Electron mobility at 300 K: calculated and measured

h-BN (P63/mmc): calculated: PBEsol on HSE06 bands+SOC 51.82 cm²/(V s) | measured: 50 cm²/(V s) (hexagonal)
hexagonal GaS: calculated: PBEsol on HSE06 bands+SOC 45.21 cm²/(V s) | measured: 25 cm²/(V s) (single crystal, 298 K, Hall mobility, n-type, under illumination, photo-Hall effect); 12 cm²/(V s) (Hall mobility)
diamond-cubic Ge (Fd-3m): calculated: PBEsol on HSE06 bands+SOC 3280 cm²/(V s) | measured: 3900 cm²/(V s) (cubic, 300 K)
c-BN: calculated: PBEsol on HSE06 bands+SOC 1145 cm²/(V s) | measured: 825 cm²/(V s) (295 K, Hall mobility, Hall effect); 200 cm²/(V s) (zincblende, n-type, highest achieved, donor density 6e16 cm-3)
zinc-blende InP (F-43m): calculated: PBEsol on HSE06 bands+SOC 3680 cm²/(V s) | measured: 4600 cm²/(V s) (sphalerite, 298 K); 5400 cm²/(V s) (300 K, handbook's upper value for pure samples); 4500 cm²/(V s) (6.3e+15 carriers per cm³, 298 K, Hall mobility, n-type)
2H-SnS2: calculated: PBEsol on HSE06 bands+SOC 74.48 cm²/(V s) | measured: 51.5 cm²/(V s) (295 K, Hall mobility, highest value in a review's table); 46 cm²/(V s) (single crystal, 298 K, n-type, vapor transport, annealed 500 C in <1 atm sulfur); 50 cm²/(V s) (single crystal); 18 cm²/(V s) (Hall mobility, n-type)
MgO (Fm-3m): calculated: PBEsol on HSE06 bands+SOC 295.2 cm²/(V s) | measured: 10 cm²/(V s)
cadmoselite (CdSe): calculated: AMSET without the carriers' screening of phonons (r2SCAN's bands fitted to HSE06's, with spin-orbit coupling) 418 cm²/(V s); PBEsol on HSE06 bands+SOC 706.3 cm²/(V s) | measured: 650 cm²/(V s) (300 K, undoped)
trirutile ZnSb2O6: calculated: AMSET (r2SCAN's bands fitted to HSE06's, with spin-orbit coupling) 227 cm²/(V s) | measured: 34.7 cm²/(V s) (single crystal, 5.3e+17 carriers per cm³, 295 K, Hall mobility, Hall effect and resistivity in a PPMS); 30 cm²/(V s) (single crystal, 5e+17 carriers per cm³, 295 K, Hall mobility, Hall effect and resistivity in a PPMS)
InS (Pnnm): calculated: PBEsol on HSE06 bands+SOC 97.11 cm²/(V s) | measured: 50 cm²/(V s) (single crystal, 295 K, Hall mobility, Hall effect)
LiZnP (F-43m): calculated: PBEsol on HSE06 bands+SOC 239.4 cm²/(V s) | measured: 5.7 cm²/(V s)
tetragonal AgInS2: calculated: PBEsol on HSE06 bands+SOC 485.7 cm²/(V s) | measured: 150 cm²/(V s) (single crystal, 4e+15 carriers per cm³, n-type, annealed under minimum S or Se pressure); 64 cm²/(V s) (single crystal, 4e+15 carriers per cm³, 295 K, Hall mobility, Hall effect)